Task: estimate the SevenNet-l3i5 (machine-learned potential) result for the Fe-Co-Ni compound Fe5Co3Ni2 (Cmmm) (-1% equibiaxial strain in (001)).
Answer: volume per atom 11.2 Å^3/atom

Q: What does GGA-PBE give for SnWO5 (tin tungsten oxide) (Pm)?
A: The volume per atom is 13.8 Å^3/atom.

Q: What does DFT-LDA give for ZrSi (zirconium silicide) (P63/mmc)?
A: The volume per atom is 19.6 Å^3/atom.
In experiments on ZrSi (Cmcm), the volume is 17.49 Å³/atom (diffraction).

Task: estimate the r²SCAN+D3(BJ) result for wurtzite AlSb (P63mc) (-1.5% uniaxial strain along [0001]).
Answer: volume per atom 28.7 Å^3/atom
As measured, unstrained AlSb (F-43m) has a volume of 28.86 Å³/atom (diffraction).

Q: What does GGA-PBEsol give for ordered In0.4Ga0.6Sb (R3m)?
A: The volume per atom is 31.0 Å^3/atom.

Q: What does PBE+D3(BJ) give for rock-salt AlAs?
A: The volume per atom is 17.9 Å^3/atom.
In the lab, AlAs (F-43m) shows a volume of 22.67 Å³/atom (diffraction).

Task: estimate the PET-OMAD-S (machine-learned potential) result for ordered CdS0.5Se0.5 (R-3m).
Answer: volume per atom 21.0 Å^3/atom

Q: What does GGA-PBEsol give for cubic Laves phase ZrV2?
A: The volume per atom is 15.9 Å^3/atom.
Measurements on it find a volume of 17.15 Å³/atom (diffraction).

Task: estimate the revPBE result for W4MoN5 (Cm) (at 12 GPa).
Answer: volume per atom 10.1 Å^3/atom

Q: What does DFT-LDA give for the Li-Cd compound Li3Cd (Fm-3m) (-1.5% strain applied along the [111] axis)?
A: The volume per atom is 16.2 Å^3/atom.

Task: estimate the GFN1-xTB (tight binding) result for TaTi4C5 (tantalum titanium carbide) (R-3m).
Answer: volume per atom 9.4 Å^3/atom

Q: What does r2SCAN meta-GGA give for marcasite FeS2 (-1.5% equibiaxial strain in (001))?
A: The volume per atom is 13.2 Å^3/atom.
As measured, unstrained FeS2 (Pnnm) has a volume of 13.61 Å³/atom (diffraction).

Q: What does MACE-MPA-0 (machine-learned potential) give for Mn6RuPtN2 (manganese ruthenium platinum nitride) (P4/mmm) (-1.5% equibiaxial strain in (001))?
A: The volume per atom is 11.0 Å^3/atom.

Task: estimate the MACE-MPA-0+D3(BJ) (machine-learned potential) result for ordered In0.75Ga0.25Te0.25Se0.75 (P3m1) (+2% strain applied along the [11-20] axis).
Answer: volume per atom 30.2 Å^3/atom

Q: What does PET-OMat-S (machine-learned potential) give for the Fe-Mn-Pt-Ni compound Fe3MnPtNi (P4mm) (-0.75% equibiaxial strain in (001))?
A: The volume per atom is 11.6 Å^3/atom.

Task: estimate the GGA-PBE result for Hf4W2BN (P-3m1).
Answer: volume per atom 16.1 Å^3/atom

Q: What does PBE+U give for Li3FeNi2O6 (lithium iron nickel oxide) (C2/m)?
A: The volume per atom is 8.9 Å^3/atom.

Q: What does GGA-PBEsol give for PbVO3 (P4mm) (-0.8% biaxial strain in the (110) plane)?
A: The volume per atom is 13.1 Å^3/atom.
Measurements on unstrained PbVO3 (P4mm) find a volume of 13.49 Å³/atom (293 K, diffraction).

Task: estimate the GGA-PBEsol result for Sc3InGaN5 (Cm) (-2.4% biaxial strain in the (001) plane).
Answer: volume per atom 10.9 Å^3/atom

Task: estimate the EAM (force field) result for the Ni-Cu compound NiCu9 (P-6m2) (+2% strain applied along the [11-20] axis).
Answer: volume per atom 11.9 Å^3/atom

Q: What does MACE-MPA-0 (machine-learned potential) give for ordered W0.5Mo0.5Ge0.75Si1.25 (Pm)?
A: The volume per atom is 14.2 Å^3/atom.

Q: What does PET-OMAD-S (machine-learned potential) give for CoNiGeSi (Pmc21) (-0.75% biaxial strain in the (100) plane)?
A: The volume per atom is 12.2 Å^3/atom.

Q: What does r2SCAN meta-GGA give for the La-Au-Al compound LaAu3Al7 (R-3c)?
A: The volume per atom is 18.5 Å^3/atom.

Q: What does GFN1-xTB (tight binding) give for Ga2AlP2As (Imm2)?
A: The volume per atom is 22.3 Å^3/atom.

Task: estimate the SevenNet-0 (machine-learned potential) result for CuAlCr4S8 (copper aluminum chromium sulfide) (F-43m) (-1% strain applied along the [111] axis).
Answer: volume per atom 17.6 Å^3/atom

Task: estimate the MACE-MPA-0 (machine-learned potential) result for TaS (P-6m2).
Answer: volume per atom 15.4 Å^3/atom

Q: What does GGA-PBEsol give for TaNbCN (Amm2) (starting from the Amm2 structure)?
A: The volume per atom is 10.7 Å^3/atom.

Q: What does DFT-LDA give for cubic perovskite PbSnO3 (Pm-3m) (started as Pmmm)?
A: The volume per atom is 13.0 Å^3/atom.
In the lab, PbSnO3 (Fd-3m) shows a volume of 15.39 Å³/atom (diffraction).

Task: estimate the GGA-PBEsol result for CGeSi10 (Cm).
Answer: volume per atom 18.4 Å^3/atom

Q: What does SevenNet-l3i5 (machine-learned potential) give for 3C-GaP?
A: The volume per atom is 20.9 Å^3/atom.
Experiment gives it a volume of 20.24 Å³/atom (diffraction).

Task: estimate the GGA-PBE result for Sb3Al3P5As (Pmm2).
Answer: volume per atom 25.0 Å^3/atom

Q: What does PBE+U give for Na2MnGeO5 (P4/nmm)?
A: The volume per atom is 12.8 Å^3/atom.